Comparing methods with experiment: lattice constant c

Ga2Cu (P4/mmm)
- calculated, DFT (PBE): 2.919 Å
- expt.: 5.84 Å (tetragonal, 3-atom cell)
- expt.: 5.839 Å (θ, tetragonal)

Zr2Fe3Ge (P63/mmc)
- calculated, DFT (PBE): 8.174 Å
- calculated, r2SCAN meta-GGA: 8.307 Å
- calculated, DFT-LDA: 7.905 Å
- expt.: 8.169 Å (MgZn2 type)

C3H9In (P42/n)
- calculated, rVV10: 6.1 Å
- expt.: 6.278 Å (100 K, diffraction)

GdRu4Sn6 (I-42m)
- calculated, PBE+U: 9.895 Å
- calculated, DFT (PBEsol): 9.765 Å
- expt.: 9.776 Å (X-ray diffraction)

DyMn2Ge2 (I4/mmm)
- calculated, DFT (PBEsol): 10.59 Å
- expt.: 10.858 Å (polycrystal, 300 K, powder X-ray diffraction)
- expt.: 10.837 Å (ThCr2Si2 type, powder, X-ray diffraction)

YAu2 (I4/mmm)
- calculated, PBE0: 9.036 Å
- calculated, HSE06 hybrid DFT: 9.021 Å
- calculated, r2SCAN meta-GGA: 9.012 Å
- calculated, DFT (PBEsol): 8.937 Å
- calculated, vdW-DF2: 9.332 Å
- calculated, DFT (PBE): 9.071 Å
- calculated, optB86b-vdW: 8.999 Å
- calculated, vdW-DF-cx: 8.962 Å
- expt.: 8.959 Å (MoSi2 type)

Pr3MnBi5 (P63/mcm)
- calculated, DFT (PBE): 6.58 Å
- expt.: 6.431 Å (193 K, diffraction)

YTeH (P-6m2)
- calculated, r2SCAN meta-GGA: 4.231 Å
- expt.: 4.155 Å

YB2C2 (P4/mbm)
- calculated, DFT (PBE): 3.575 Å
- calculated, DFT (PBEsol): 3.494 Å
- calculated, r2SCAN meta-GGA: 3.584 Å
- expt.: 3.551 Å (polycrystal, powder X-ray diffraction)

alpha-NbO2 (I41/a)
- calculated, RPBE: 6.076 Å
- calculated, PBE0: 5.938 Å
- calculated, vdW-DF-cx: 6.005 Å
- calculated, SCAN: 5.994 Å
- calculated, DFT (PBE): 6.044 Å
- calculated, DFT (PBEsol): 5.993 Å
- calculated, DFT-LDA: 5.965 Å
- calculated, HSE06 hybrid DFT: 5.938 Å
- expt.: 5.976 Å (diffraction)
- expt.: 5.985 Å (tetragonal, distorted rutile superstructure, X-ray diffraction)
- expt.: 5.99 Å (powder neutron diffraction)
- expt.: 5.982 Å (low-temperature tetragonal)

MgGd2Ge2 (P4/mbm)
- calculated, PBE+U: 4.315 Å
- calculated, DFT (PBEsol): 4.224 Å
- calculated, DFT (PBE): 4.288 Å
- expt.: 4.283 Å (diffraction)
- expt.: 4.28 Å (X-ray diffraction)

PbBAsO5 (P31)
- calculated, r2SCAN meta-GGA: 6.942 Å
- expt.: 6.935 Å (single crystal, single-crystal X-ray diffraction)